At the PBE level, L12 PtNi3 (space group Pm-3m) shows a bulk modulus B of 204 GPa.
According to HSE06@PBE, Cs2SnBr3I3 (space group Fmm2) (+2.4% biaxial strain in the (100) plane) has a calculated band-gap energy of 1.33 eV. Experimentally, unstrained Cs2SnBr3I3 (cubic, Fm-3m) has a band gap of 1.43 eV.
At the GFN1-xTB (tight binding) level, brookite (titanium dioxide) ((001) biaxial strain, ε = +1%) shows a cell volume per atom of 9.7 A^3/atom. In experiments on unstrained TiO2 (Pbca), the volume is 10.72 Å³/atom (diffraction).
According to r2SCAN, nickel carbonate (space group R-3c) (-1% uniaxial strain parallel to [11-20]) has a max. atomic spin moment ms of 1.679 μ_B, a strain energy per atom of 0.764 meV per atom and a uniaxial stress σ (positive in tension) of -2.482 GPa. In experiments on NiCO3 (R-3c), the ordered moment is 1.9 μB (for Ni, at 4.5 K, by neutron diffraction, on a powder).